According to mBEEF, the (11-20) surface plane of Sc2SbSe (space group P-6m2) (7.9 Å thick film) has a calculated band gap of 0.00 eV.
At the PBEsol+DMFT level, the (100) surface plane of SrLaCo (space group Cmcm) (5.9 Å thick film) shows a largest lasting moment of a d shell in the paramagnet of 0.421 μB and a largest instantaneous moment of a d shell of 1.440 μB.
According to HSE06, a Se atom occupying a Br lattice site (Se_Br) (5-fold site) in K2NiBr5 (space group P4/mmm) (1/20 substitution) (remark: doubtful: the cells may differ in a second way, such as a distortion that only some of them made, so their differences needn't come from the stated change) has a net spin moment of the cell of 3 μB and a largest spin moment on one atom of 1.608 μB.
At the r²SCAN+SOC level, Zn substituting for In in Hf2Nb2In (space group I4/mmm) (1 in 5) (remark: doubtful: it includes the strain energy of another functional's geometry) shows a substitution energy of 0.26 eV.
At the HSE03 level, the (100) surface plane of Ta2MoSi2 (space group P4/mbm) (6.5 Å thick film) shows a calculated smallest direct gap of 0.383 eV.
At the r2SCAN level, a Ti atom occupying a Hf lattice site (Ti_Hf) (11-fold site) in Hf2Ge (space group P-62m) (1/18 substitution) shows a lattice constant a of 7.329 Å, a lattice constant c of 3.730 Å, a mean distance from the doped site to its 11 nearest neighbours of 3.034 Å and a change in volume per atom of -0.663 %.
At the PET-OMat-S (machine-learned potential) level, Sr4Ag2Cu2Bi3As (space group Imm2) shows a highest zone-centre vibration of the computed cell of 163.7 cm⁻¹ and an energy of mixing from Sr2AgCuAs2 and Sr2AgCuBi2 in the P-6m2 structure of 30.03 meV/atom.
At the r²SCAN+D3(BJ)-ATM level, Ba substituting for La (site 1 of 3) in La5Y3S8 (space group R-3m) (1 in 10) shows a substitution energy of 0.75 eV.
At the r2SCAN level, SrCuFeCoF8 (space group Cmm2) shows a net magnetic moment of 0.67 μB/atom.
According to r2SCAN, the (10-10) surface plane of C14 CeOs2 (9.2 Å thick film) has a surface energy of 2.19 J/m2.
According to M06-SX, an In atom occupying a Ge lattice site (In_Ge) (9-fold site) in LaNi6Ge4 (space group P-6m2) (1/12 substitution) has a density of states within about 0.4 eV of the Fermi level of 0.339 states/eV per atom.
At the MS0 level, Mo substituting for Pd in MoSi2-type Ti2Pd (space group I4/mmm) (1 in 9) (remark: doubtful: it includes the strain energy of another functional's geometry) shows a substitution energy of 1.25 eV.
At the rVV10 level, an atomically thin sheet of Ga3TeSeS (space group Cm) (1L) shows a hole mass (harmonic mean over directions) of 0.221 m_e.
At the N12-SX level, a (110) film of La2AuCu (about 8 Å thick (on the ordered crystal's own axes), with Hg for the outermost Au) shows a calculated band gap of 0.00 eV.
At the HSE06+D3(BJ) level, a N atom occupying an O lattice site (N_O) (next to 1 Se and 2 V) in H2VSeO5 (space group P-1) (1/20 substitution) (remark: doubtful) shows a calculated widest gap near the Fermi level of 1.552 eV.
At the HSE06 level, ordered chalcopyrite zinc tin diphosphide shows a lattice constant a of 5.666 Å and a lattice constant c of 11.34 Å. When it is measured, a = 5.65, c = 11.3 Å.
According to r²SCAN+SOC, the (10-10) surface plane of Cs2PbF6 (space group P-3m1) (11.1 Å thick film) has a calculated smallest direct gap of 4.587 eV.
According to r2SCAN, the (100) surface plane of TiV3 (space group P4/nmm) (6.0 Å thick film) has a work function of 3.59 eV.
At the rVV10 level, a sheet of MgTe (space group R-3m) (2 layers) shows an ionization energy of 5.78 eV.
According to HSE06+D3, ZrP2O6F2 (space group P-3m1) has a calculated band gap of 6.09 eV.
According to AM05, a neutral Sb-site vacancy (V_Sb) in CoNi2InSb (space group P-6m2) (30-atom supercell) has a density of states within about 0.4 eV of the Fermi level of 0.926 states/eV per atom, a spin polarisation near the Fermi level of -21.93 %, a net spin moment of the cell of 5.074 μB and a largest spin moment on one atom of 1.672 μB.
According to MS1, the (110) surface of Heusler NbNi2Ga (space group Fm-3m) (6.3 Å film) has a density of states within about 0.2 eV of the Fermi level of 0.852 states/eV per atom.
At the HSE06 level, aluminium selenide (space group Imm2) shows a volume of 25.4 Å³/atom. When Al2Se3 (Cc) is measured, the volume is 24.63 Å³/atom (diffraction).
At the WC level, a neutral Fe-on-Zn antisite in La2FeZnO6 (space group R-3) (40-atom cell, from the pure elements) (remark: doubtful: it includes the strain energy of another functional's geometry) shows a formation energy of -0.24 eV.
At the HSE06 level, a neutral Ba-site vacancy (V_Ba) in Ba6Ga5O (space group R-3c) (pure-element reservoirs, 24-atom supercell) (remark: doubtful: it includes the strain energy of another functional's geometry) shows a formation energy of 1.11 eV.
According to PBEsol, the (110) surface plane of CuAl5 (space group Pmmm) (11.2 Å thick film) has a surface energy of 0.94 J/m2.
At the rSCAN level, Ta4AuC2P (space group P-6m2) shows a density of states within about 0.4 eV of the Fermi level of 0.351 states/eV per atom.
According to PBEsol, PtSnS (space group Pca2_1) (remark: without LO-TO splitting) has a highest zone-center phonon frequency of 329 cm-1.
At the PBEsol level, CoGa2Al6 (space group Immm) shows a volume of 16.9 Å³/atom.
According to OFR2, the (110) surface plane of Pd8Cu (space group I4/mmm) (17.3 Å thick film) has a density of states within about 0.2 eV of the Fermi level of 1.646 states/eV per atom.
At the HSE06 level, a (110) film of WCu4Al3 (about 8 Å thick, with Ta for the outermost Al) shows a calculated band gap of 0.00 eV.
According to PBEsol, the (0001) surface of Ta3S4 (space group P63/m) (6.6 Å film) has a work function of 4.31 eV.